SrPdF5 in C2/c
functional: HSE06 hybrid DFT
theoretical minimum direct band gap: 2.97 eV

V2Mo13 (111) in P-1
functional: r2SCAN meta-GGA
γ_surf: 3.30 J m⁻²

BePbP2 in I-42d
functional: r2SCAN+rVV10
cell volume per atom: 20.7 A^3/atom

Ba2BiInS5 in Cmc21
functional: r2SCAN meta-GGA
r2SCAN electronic dielectric constant: 6.14

Ag2HgSiSe3S in P1
functional: r2SCAN meta-GGA
density: 6.01 g/cm^3
formation energy ΔE_cp relative to the most competing phases: 24 meV atom⁻¹
atomisation energy per atom: 3.03 eV/atom

Cs4InI5 in R-3m
functional: r2SCAN+rVV10
total magnetic moment per atom: 0.00 Bohr magnetons per atom

MgHg2Cd2Se5 (101) in I-4m2
functional: r2SCAN+rVV10
γ_surf: 0.49 J m⁻²

LiGaO2 in Pna21
functional: r2SCAN meta-GGA
theoretical band gap E_g: 3.97 eV
experiment: band gap 5.6 eV (powder, optical band gap)

Cs3ScSe3 in P2_1/c
functional: r2SCAN meta-GGA
density: 3.94 g/cm^3
formation energy ΔE_cp relative to the most competing phases: 6 meV atom⁻¹
atomisation energy per atom: 3.60 eV/atom

Ba2TiS4 in Pnma
functional: r2SCAN+rVV10
incompressibility: 39 GPa

Mn3Ge5Br16 in C2/m
functional: HSE06 hybrid DFT
formation energy from the elements: -0.85 eV/atom

Zn2Si2As3P in C2
functional: r2SCAN meta-GGA
formation energy from the elements: -0.31 eV/atom

Sr2YTaO6 in P21/c
functional: an optimally tuned hybrid (PBE-based)
tuned short-range exact-exchange mixing parameter: 26.3 %
mean-square spread of the Wannier orbital chosen for optimal tuning: 1.25 Å²

Ta5Rh (001) in C2/m
functional: r2SCAN meta-GGA
remark: on the Ta side of (001), with the saddle 0.76 eV below the gas
energy barrier for dissociating gaseous H2O on the surface (r²SCAN): 0.00 eV

Sc4As3S in R-3m
functional: r2SCAN+rVV10
rigidity modulus: 66 GPa
Young's modulus of elasticity: 162 GPa

InTa2Se4 in P6_3/mmc
functional: r2SCAN+rVV10
incompressibility: 54 GPa